Computed values

* InAuLi2 (#216): GGA-PBEsol D_calc 8.125 g/cm^3, mean nearest-neighbor separation 2.786 Å, lattice parameter along the a axis 6.433 Å, average nearest-neighbor distance at the 8-coordinate In site 2.786 Å; vs expt.: a = 6.466 Å (diffraction)
* NiTi2Si6 (#71): GGA-PBE DOS within ~0.2 eV of E_F 0.590 states/eV per atom
* zinc sulphide (#186), (0001) in-plane biaxial strain of +4.5%: MACE-MPA-0 (machine-learned potential) V/N 21.5 Å3/atom; vs expt.: unstrained ZnS (8-layer polytype, P63mc): volume 19.71 Å³/atom (diffraction)
* CuPt-type GaInP2: revPBE+D3(BJ) (remark: without LO-TO splitting) ω_max(Γ) 363 cm^-1; vs expt.: GaInP2 (alloy, F-43m): highest zone-centre phonon 372 cm⁻¹ (infrared transmission)
* Al6CuRu2 (#12), [010], [100] shear strain component = +1.5%: GGA-PBEsol DOS within ~0.2 eV of E_F 0.212 states/eV per atom, E(ε) − E(0) 1.282 meV atom⁻¹
* MnKB3O6 (#2): PBE+U lattice parameter along the a axis 7.037 Å, b 7.048 Å, unit-cell parameter c 7.204 Å
* Sn2WZrSe4S4 (#12), (100) in-plane biaxial strain of +0.75%: r²SCAN lattice parameter along the a axis 12.88 Å, b 7.821 Å, unit-cell parameter c 7.291 Å, D_calc 5.176 g/cm^3, mean nearest-neighbor separation 2.538 Å, shortest Zr nearest-neighbour distance 2.595 Å
* Pt4Ni2Ge2Si (Amm2): PET-OMat-S (machine-learned potential) V/N 14.5 Å3/atom
* CoTi (#221): GGA-PBEsol (remark: not the ground state) Fermi velocity averaged over the Fermi surface 3.224 10⁵ m/s, spin polarization near the Fermi level 16.33 %, highest spin magnetic moment among all atomic sites 0.750 μB, relative energy vs. the P-6m2 polymorph -369.3 meV atom⁻¹
* Ag3Cu2Au3 (#115), (001) in-plane biaxial strain of -3%: EAM (force field) E(ε) − E(0) 11.46 meV atom⁻¹, mean biaxial stress (tension positive) -4.161 GPa
* Pb2KCsBr6 (#123): GGA-PBEsol V/N 40.5 Å3/atom
* WTiSe2Te2 (P-6m2): PBE+D3(BJ) theoretical band gap 0.00 eV
* BaEuV2O6 (P4/mmm): GGA-PBEsol V/N 11.5 Å3/atom
* Ru6WTa (#123): PET-OMat-S (machine-learned potential) V/N 14.6 Å3/atom
* Al5Nb (#167): MACE-MPA-0 (machine-learned potential) (remark: without LO-TO splitting) ω_max(Γ) 354 cm^-1
* Zn3MgO4 (#8): MACE-MPA-0 (machine-learned potential) (remark: without LO-TO splitting) ω_max(Γ) 510 cm^-1